Calculated properties

MgSb2F8, neutral point defect V_Sb in a sheet, calculated in a cell of 33 atoms by PBEsol -> E_vac − EF 7.5 eV
ordered Ba0.5Sr0.5Bi2O6 (space group C2/m) by SevenNet-l3i5 (machine-learned potential) -> ΔEf -1.4 eV per atom
BaPdO3 (space group P63mc), (10-10) face, 9.8 Å thick film by HSE06 -> mean nearest-neighbour distance 2.131 Å, vertical distance between the film's topmost and bottommost nuclei 7.989 Å, min. internuclear distance 1.980 Å
Ga8TaTe7 (space group P-3m1), far configuration by SCAN+rVV10 -> mean density of states in a window of roughly ±0.4 eV centred on EF 0.229 states/eV per atom
Ru6Pt (space group P-3m1), point defect Ni_Pt, x_Ni = 25% by HSE06 -> mean density of states in a window of roughly ±0.4 eV centred on EF 0.687 states/eV per atom
ordered In0.4Al0.6P (space group Cm), neutral point defect V_Al (site 2 of 3), pure-element reservoirs, 30-atom supercell by r2SCAN -> E_f 5.3 eV
Nb6VAl (space group Pm-3), Mo substituting for V, 1 in 4 by HSE06 -> mean density of states in a window of roughly ±0.4 eV centred on EF 0.757 states/eV per atom
B24AuSi7 (space group P1), intermediate pair by r2SCAN -> d_min(Au–Au) 3.753 Å
MgYNi2Si2 (space group P-3m1), (10-10) face, 17.4 Å thick film by r2SCAN+rVV10 -> E_vac − EF 4.8 eV
MgIr2In (space group Fm-3m), neutral point defect Mg_In, calculated in a cell of 32 atoms by r2SCAN -> mean outward displacement of first-shell atoms from the defect site -0.022 Å, greatest distance moved by any host atom 0.022 Å
CaRhSiN (space group P4/nmm), neutral point defect V_Si, calculated in a cell of 32 atoms by r2SCAN -> mean outward displacement of first-shell atoms from the defect site -0.074 Å, greatest distance moved by any host atom 0.150 Å
TiMnIrZn (space group F-43m), (110) face, 4.2 Å thick film by PBEsol (remark: doubtful) -> net magnetic moment μ 0.6 μB per atom
ScTiO (space group P4/nmm), neutral O interstitial, 24-atom cell, from the pure elements by PBEsol -> E_f -5.6 eV
Nb3Mo2CrC2N4 (space group Cm) by PBEsol -> calculated band gap 0.0 eV
ordered Ba0.5Sr0.5WO4 (space group I-4m2) by PBEsol -> polycrystalline shear modulus in the Voigt-Reuss-Hill approximation 18.29 GPa, Hill Young's modulus EH 49.87 GPa, elastic modulus C11 112.0 GPa, elastic modulus C12 21.59 GPa, elastic modulus C13 36.32 GPa
Zr2GaC (space group R3m) by HSE06 -> mean density of states in a window of roughly ±0.4 eV centred on EF 0.275 states/eV per atom
ordered Ba0.5Ca1.5SrFeO6 (space group P-4) by MS-PBEl (remark: doubtful: it includes the strain energy of another functional's geometry) -> energy relative to the composition-weighted average of Ba2SrFeO6 and Ca2SrFeO6 in their I4/m forms 16.92 meV per atom
L12 TaRh3 by r2SCAN -> mean atomic volume 14 Å^3/atom; vs experimental value: volume 14.38 Å³/atom (diffraction)
Nb2RhAu2 (space group Immm) by r2SCAN+SOC -> calculated band gap 0.0 eV
Co2AlSi2 (space group P-3m1) by r2SCAN -> ΔEf -0.5 eV per atom
GdTlS2 (space group R-3m), neutral point defect V_S, pure-element reservoirs, 28-atom supercell by HSE06 (remark: doubtful: it includes the strain energy of another functional's geometry) -> E_f 4.0 eV
RuAgO4 (space group C2/c) by PBEsol+DMFT -> largest long-lived d-shell local moment in the paramagnetic state 0.257 Bohr magnetons, highest instantaneous on-site magnetic moment of the d electrons 1.677 Bohr magnetons
Li5CaZn5Sn (space group Cm) by SG4 -> mean atomic volume 17 Å^3/atom
Nb3W6TaMo2 (space group Immm) by r2SCAN+SOC -> mean density of states in a window of roughly ±0.4 eV centred on EF 0.461 states/eV per atom
WRu2Zn (space group P4/mmm), (110) face, 6.5 Å thick film by vdW-DF3-opt1 -> E_vac − EF 5.1 eV
Cd3STe2 (space group Imm2), (100) face, 11.1 Å thick film by LDA (remark: doubtful: it includes the strain energy of another functional's geometry) -> surface energy 0.4 J/m^2
Ag2CdSnS2Se2 (space group C2), point defect I_Se, 1 in every 8 substituted by r2SCAN -> lattice constant a 13.56 Å, b 5.881 Å, c-axis length 5.911 Å, avg. dopant–NN distance (4 neighbors) 3.012 Å, change in cell volume per atom 2.036 %
Sc2CuGa3 (space group P3m1), (11-20) face, 6.3 Å thick film by r2SCAN -> mean density of states in a window of roughly ±0.2 eV centred on EF 0.750 states/eV per atom
ordered In0.2Ga0.8P (space group I-4m2) by PET-OMat-S (machine-learned potential) -> elastic modulus C44 55.71 GPa, ν (Hill average) 0.249, theoretical Vickers hardness (Hv, empirical model) 6.585 GPa, polycrystalline longitudinal elastic wave velocity vl 5.600 km s⁻¹, aggregate shear-wave velocity VS 3.239 km s⁻¹, ΘD (elastic) 382.5 K
Fr2PdH6 (space group Fm-3m) by PBEsol -> lowest q = 0 optical phonon frequency ν_opt (minus sign if imaginary) 43.62 cm^-1
CaMnF6 (space group P312) by HSEsol -> calculated largest Eg near the Fermi energy 5.554 eV, calculated energy of the lowest unoccupied state relative to the highest occupied state 5.554 eV, largest on-site spin moment 2.626 Bohr magnetons
Ru, (10-11) face, 8.2 Å thick film by EAM (force field) -> surface energy 3.0 J/m^2